PbMgSi2Se6 [Fdd2] by r2SCAN+rVV10 → atomic volume 27.0 Å³/atom
N3 Ta1 Th1 [R-3c, #167] by DFT (r2SCAN) → atomic volume 13.1 Å³/atom
Li3Ge4Br11 [C2/m] by r2SCAN+D4 → atomic volume 27.7 Å³/atom
La2 Yb1 [Immm, #71] by DFT (r2SCAN) → atomic volume 36.1 Å³/atom
Li1 O2 Sc1 [I41/amd, #141] by r2SCAN+rVV10 → atomic volume 10.0 Å³/atom
Br2 Hg1 [P42/mnm, #136] by r2SCAN+rVV10 → atomic volume 32.2 Å³/atom; vs experimental value: Br2 Hg1 (Cmc21): volume = 32.73 Å³/atom (diffraction)
Cl4 Cs1 Li2 Rb1 [P4mm, #99] by r2SCAN+rVV10 → atomic volume 26.5 Å³/atom
Ir3 P2 Sc3 Sn1 [P-62m, #189] by DFT (r2SCAN) → atomic volume 16.4 Å³/atom
Re2 Zr3 [I4/mmm, #139] by DFT (r2SCAN) → atomic volume 19.1 Å³/atom
Au1 Pd4 Se2 Tl2 [P4/mmm, #123] by r2SCAN+rVV10 → atomic volume 19.6 Å³/atom
Bi2 S3 [Pnma, #62] by r2SCAN+rVV10 → atomic volume 25.4 Å³/atom
K3 Pt2 Ti1 [P-3m1, #164] by DFT (PBEsol) → atomic volume 38.0 Å³/atom